Computed values

Formula	Space group	experiment	Theory	Formation energy per atom [eV/atom]
LaPt4Si2	P42/mnm	-	DFT-r2SCAN	-1.0
dehydrated dioptase (copper(II) metasilicate)	-	-	DFT-r2SCAN	-2.1
intermetallic Na₃Tl	Pm3̄n	-	DFT-r2SCAN	-0.1
SmHS₂	P2₁/m	-	DFT-r2SCAN	-1.6
RbBiZrS₄ (rubidium bismuth zirconium sulfide)	Pmc2₁	-	r2SCAN+rVV10	-1.3
Ba₂SrI₆ (barium strontium iodide)	P6̄2m	-	r2SCAN+rVV10	-2.0
magnesium bismuthate	P4₂/mnm	-	r2SCAN+rVV10	-1.5
Cu₂Co₂SnS₅ (copper cobalt tin sulfide)	C2	-	DFT-r2SCAN	-0.5
full-Heusler Co₂MnSn	-	formation enthalpy = -62.41 kJ/mol (powder, 298 K, high-temperature direct synthesis calorimetry)	DFT-r2SCAN	-0.1
BaPdGe (barium palladium germanide)	P2₁3	-	DFT-PBE	-0.8
Mn2TiSi	Fm-3m	-	DFT-r2SCAN	-0.4
dichlorodioxomolybdenum(VI)	Pnma	MoO2Cl2 (phase not stated): formation enthalpy = -171.4 kcal/mol (298 K)	DFT-PBE	-1.5
TaNi2Te3	P21/m	-	r2SCAN+rVV10	-0.4
LiV₃O₆ (lithium vanadium oxide)	R3	-	DFT-r2SCAN	-2.6
Zr₃Te₃S₂	R3̄m	-	DFT-r2SCAN	-1.4
AgTiF6	P-1	-	r2SCAN+U	-2.7
KNiSe₂ (potassium nickel selenide)	R3̄m	-	r2SCAN+rVV10	-0.7
Sr₃EuO₄ (strontium europium oxide)	Cmmm	-	DFT-r2SCAN	-3.0
Heusler Cu₂MnIn	-	-	DFT-r2SCAN	-0.1
Be₃ONF	R3m	-	r2SCAN+rVV10	-2.4
Hg₃S₂Cl₂	C222	-	DFT-r2SCAN	-0.5
Na₃Sc₂(PO₄)₃	Cc	-	DFT-HSE06	-2.8
RbOH·H₂O	Cmc2₁	RbOH(H2O) (phase not stated): formation enthalpy = -178.98 kcal/mol, or -1.2936 eV/atom (single crystal, 298 K)	r2SCAN+D3	-1.3
NH₄NiBr₃	I4/mcm	-	DFT-r2SCAN	-0.6